First-principles data

As measured, SO2 (Aea2) has a highest zone-centre phonon of 1322 cm⁻¹ (infrared absorption). We ran r2SCAN+D3(BJ) on sulfurous anhydride in No. 135 (remark: without LO-TO splitting) and found that its ω_max(Γ) is 1260 cm⁻¹.